ThCr2Si2-type LaNi2As2: theory against experiment

Lattice constant c. Calculations give 9.971 Å with PBEsol and 10.15 Å with r2SCAN. Experiment gives 9.93 Å (tetragonal ThCr2Si2-type, diffraction).